Simulation summary

compound & space group & system & method & cell volume per atom [Å³ per atom] & expt. \\
\hline
orthorhombic copper germanium selenide & - & (010) plane strained biaxially by +1% & r2SCAN meta-GGA & 22 & unstrained Cu2GeSe3 (Cc): volume 21.48 Å³/atom (293 K, diffraction) \\
tetragonal Fe1 Ge3 La1 & I4mm, #107 & (001) plane strained biaxially by -1.5% & DFT (PBEsol) & 18 & unstrained Fe1 Ge3 La1 (I4mm): volume 19.01 Å³/atom (295 K, diffraction) \\
triclinic K1 Sc1 Se1 Te1 & P1, #1 & - & DFT (PBEsol) & 28 & - \\
cubic In1 Ni1 Pd1 Zn1 & F-43m, #216 & - & DFT (PBEsol) & 14 & - \\
Ga3Al2BAs6 & P3m1 & - & DFT (PBEsol) & 21 & - \\
tetragonal Na3 Se4 Ta1 & I-42m, #121 & - & HSE06 hybrid DFT & 33 & - \\
rhombohedral Hg2 S1 Se3 Zn2 & R3m, #160 & - & HISS+SOC & 25 & - \\
tetragonal La1 Sn1 Y2 & P4mm, #99 & - & r2SCAN meta-GGA & 31 & - \\
tetragonal Sc2 Zn1 & I4/mmm, #139 & - & r2SCAN meta-GGA & 21 & - \\
Zr3Sc3Ru2Pt4 & I4/mmm & - & TM & 18 & - \\
Ni2PtMn & P4/mmm & - & MACE-MPA-0 (machine-learned potential) & 13 & - \\
Mg2PtAl & P63/mmc & - & HSE06 hybrid DFT & 18 & - \\
hexagonal Cu1 Sc1 Si1 & P6$_3$/mmc, #194 & (0001) plane strained biaxially by -0.8% & r2SCAN meta-GGA & 16 & - \\
monoclinic yttrium scandate & P2$_1$/m, #11 & - & DFT (PBEsol) & 13 & - \\
tetragonal dinickel boride & I4/mcm, #140 & P = 4.5 GPa & MS-PBEl & 8 & Ni2B (I4/mcm) at ambient pressure: volume 8.82 Å³/atom (diffraction) \\
tetragonal Hf2 Pt2 Sr1 & I4/mmm, #139 & - & PET-OMat-S (machine-learned potential) & 24 & - \\